| Crystal | Space group | Functional | Remark | c33 [GPa] | c44 [GPa] | c66 [GPa] | experiment |
|---|---|---|---|---|---|---|---|
| AlB2-type zirconium diboride | - | PBE+D3 | - | 454 | 270 | 268 | C33 = 436.1 GPa (single crystal, 300 K), C44 = 247.5 GPa (single crystal, 300 K), C66 = 255.4 GPa (single crystal, 300 K, rectangular parallelepiped resonance) |
| arcanite (potassium sulfate) | - | HSEsol | - | 55.7 | 9.5 | 19.3 | - |
| zinc-blende AlP | F-43m | RPBE | - | 122 | 60.0 | 60.0 | - |
| L12 ZrRh3 | Pm-3m, No. 221 | revTPSS | - | 360 | 166 | 166 | - |
| BaV2O6·H2O | P212121 | RPBE | it relaxed far from the starting structure | 12.3 | 7.7 | 18.0 | - |
| orthorhombic gadolinium orthoferrite | Pnma, No. 62 | r²SCAN0 | - | 329 | 103 | 127 | - |
| chromium germanium carbide MAX phase | P63/mmc, No. 194 | DFT-r2SCAN | - | 190 | 97.4 | 66.3 | - |
| trigonal magnesium bismuthide | - | vdW-DF3-opt2 | - | 70.9 | 14.0 | 15.1 | - |
| cubic strontium titanate | Pm-3m, No. 221 | BEEF-vdW | - | 301 | 111 | 111 | C44 = 124 GPa (cubic perovskite, 298 K) |
| tetragonal diiron arsenide | P4/nmm, No. 129 | r²SCAN+rVV10 | - | 208 | 19.2 | 54.7 | - |
| cubic perovskite cesium lead chloride | - | PBE0 | - | 52.0 | 5.4 | 5.4 | C44 = 5.04 GPa (by ultrasound) |
| rock-salt KCl | Fm-3m | vdW-DF3-opt2 | - | 51.3 | 6.2 | 6.2 | C44 = 6.25 GPa (rocksalt) |